Calculated properties

crystal	space group	case	method	remark	result	experiment
B33 ZrNi	No. 63	(001) face, slab thickness = 8.1 Å	GGA-PBE	-	γ_surf 1.86 J/m^2	-
Al2InGaO6	R3	-	GGA-PBEsol	-	mass density 5.727 g/cm³; ⟨d_NN⟩ 1.910 Å; cell parameter a 5.019 Å; unit-cell edge length c 13.34 Å; mean separation ⟨d⟩ between aluminum and its 6 closest neighbors 1.935 Å	-
ZrSiC2	No. 156	vanadium at the Zr position (site 3 of 3), 16.7% V substitution	r²SCAN	doubtful: the moment doesn't fit the electron count, so bands are partly filled on this k-mesh	net magnetic moment of the simulation cell (spin only) 0.755 μ_B; largest atomic spin magnetic moment 0.702 μ_B	-
antifluorite Mg2Sn	No. 225	(111) face, slab thickness = 11.8 Å	GGA-PBE	-	electron affinity χ 3.28 eV	-
Cu	No. 225	-	RPBE	-	V/N 12.4 Å³ per atom	volume = 11.58 Å³/atom (diffraction)
Ga4AlIn3O12	No. 146	-	GGA-PBE	-	enthalpy of formation -1.79 eV per atom	-
Zr3RuW2Si3	-	(010) film, film thickness ca. 12 Å, Miller–Bravais indices {10-10} in the hexagonal parent, Ti substitution at the outermost Si positions	HSE	doubtful: this k-mesh is coarse for a metal	work function Φ 3.63 eV	-
Tl3SbS3	R3m	neutral Sb-on-S antisite, 28-atom cell	GGA-PBEsol	doubtful	net magnetic moment of the simulation cell (spin only) 0.324 μ_B; largest atomic spin magnetic moment 0.060 μ_B	-
FeCoSeTe	No. 25	sheet, 2 monolayers	rev-vdW-DF2	doubtful	cleavage energy 0.45 J/m^2	-
Hf2ZrS4Se2	No. 12	-	GW (G₀W₀@PBEsol)	-	calculated E_g 1.25 eV	-
Sr2SbCl	No. 156	neutral vacant Sr site (6-fold site), supercell of 36 atoms	GGA-PBEsol	doubtful: the moment doesn't fit the electron count, so bands are partly filled on this k-mesh	calculated widest gap in the density of states around E_F 1.205 eV; calculated highest occupied to lowest unoccupied eigenvalue gap 0.000 eV	-
SnSi5	No. 156	-	DFT-LDA	doubtful: it includes the strain energy of another functional's geometry	enthalpy of formation 0.10 eV per atom	-
K2Se3	No. 36	(110) face, slab thickness = 17.9 Å	DFT-LDA	-	VBM depth below vacuum 4.44 eV	-
InSn	No. 12	-	GGA-PBE	-	DOS within ~0.2 eV of E_F 0.462 states/eV per atom; average Fermi velocity 10.05 10⁵ m/s	-
RhAl3	No. 123	(110) face, slab thickness = 6.0 Å	WC	-	work function Φ 4.36 eV	-
Y2In	P63/mmc	(11-20) surface, 8.0 Å film	vdW-DF-C09	-	work function Φ 3.15 eV	-
3R-NbS2	-	-	r2SCAN+D3(BJ)	-	DOS within ~0.4 eV of E_F 0.693 states/eV per atom	-
TaW	No. 65	(010) face, slab thickness = 11.6 Å	vdW-DF-cx	-	DOS within ~0.2 eV of E_F 0.788 states/eV per atom	-
Ca3ZnF8	No. 221	-	GGA-PBEsol	-	enthalpy of formation -3.47 eV per atom	-
Si2CGe	No. 160	(11-20) face, slab thickness = 8.4 Å	MACE-MPA-0 (machine-learned potential)	-	γ_surf 0.68 J/m^2	-
AlBN2	P3m1	(11-20) surface, 8.6 Å film	vdW-DF	-	VBM depth below vacuum 5.23 eV	-
SrCu4As2	No. 166	-	r2SCAN+rVV10	-	DOS within ~0.4 eV of E_F 0.205 states/eV per atom	-
NbSiAs	No. 129	neutral vacant Nb site, 24-atom cell, chemical potentials of the pure elements	LAK	doubtful: it includes the strain energy of another functional's geometry	E_form 3.93 eV	-
ordered Hf0.75Ti0.25C	No. 166	neutral vacant Hf site (site 1 of 2), supercell of 32 atoms	DFT-LDA	-	DOS within ~0.4 eV of E_F 0.288 states/eV per atom	-
Ga2Al3	C2/m	Li substituting for Ga, 1 in 16	GGA-PBE	-	cell parameter a 9.684 Å; b-axis length 2.895 Å; unit-cell edge length c 7.016 Å; average bond length at the dopant site (12 nearest neighbors) 2.874 Å; per-atom volume change ΔV/V_0 -0.450 %	-
AlGaMgO4	R3m	N substituting for O (next to 1 Ga and 3 Mg), 25% N	DFT-LDA	-	net magnetic moment of the simulation cell (spin only) 1 μ_B; largest atomic spin magnetic moment 0.913 μ_B	-
Cd2HgZnS2Se2	No. 39	-	GGA-PBEsol	-	V/N 25.1 Å³ per atom	-
LiBeAs	No. 129	(100) face, slab thickness = 9.4 Å	PET-OMat-S (machine-learned potential)	-	γ_surf 0.61 J/m^2	-
ordered Ga0.5Al0.5N	No. 156	neutral vacant Ga site (site 2 of 2), 32-atom cell, chemical potentials of the pure elements	GGA-PBE	-	E_form 6.89 eV	-
Pb4SnSeS4	No. 44	-	PET-MAD-S 1.6 (machine-learned potential)	-	V/N 26.9 Å³ per atom	-
AlIn3N4	P-43m	-	r²SCAN	doubtful: it includes the strain energy of another functional's geometry	energy of mixing ΔE_mix (reference states: InN and AlN, both in space group F-43m) 36.05 meV/atom	-
Al5InP3As3	No. 8	-	GGA-PBE	-	enthalpy of formation -0.49 eV per atom	-